Computed values

InGaSb2 (space group P3m1) was studied in PET-OMat-S (machine-learned potential) (remark: without LO-TO splitting), where its highest optical phonon frequency at Γ equals 189 1/cm.
NbIrCoNi (space group Pmmm) was studied in PBEsol (remark: without LO-TO splitting), where its highest optical phonon frequency at Γ equals 255 1/cm.
antiferrodistortive SrTiO3 (+2% uniaxial strain parallel to [001]) was studied in PET-OMat-S (machine-learned potential) (remark: without LO-TO splitting), where its highest optical phonon frequency at Γ equals 779 1/cm. Experimentally, unstrained SrTiO3 (cubic perovskite, Pm-3m) has a highest zone-centre phonon of 544 cm⁻¹ (single crystal, 300 K, infrared ellipsometry).
Ge5Si (space group Imm2) (-0.5% biaxial strain parallel to (001)) was studied in Tersoff (force field) (remark: without LO-TO splitting), where its highest optical phonon frequency at Γ equals 429 1/cm.
Within RPBE, PbSn2SSe2 (space group P-3m1) (remark: without LO-TO splitting) is found to have a highest optical phonon frequency at Γ of 189 1/cm.
black As was studied in PBE+D3(BJ) (remark: without LO-TO splitting), where its highest optical phonon frequency at Γ equals 252 1/cm. Experimentally, it has a highest zone-centre phonon of 257.9 cm⁻¹ (orthorhombic black-phosphorus type, polarised Raman spectroscopy).
rock-salt LiI (pressure: 2 GPa) was studied in PET-OMat-S (machine-learned potential) (remark: without LO-TO splitting), where its highest optical phonon frequency at Γ equals 172 1/cm. In the lab, LiI (Fm-3m) shows a highest zone-centre phonon of 144 cm⁻¹ (film, far-infrared transmission).
Ga6P4SbAs (space group Cm) (lattice parameters set to In6P4SbAs values) was studied in r²SCAN (remark: without LO-TO splitting), where its highest optical phonon frequency at Γ equals 276 1/cm.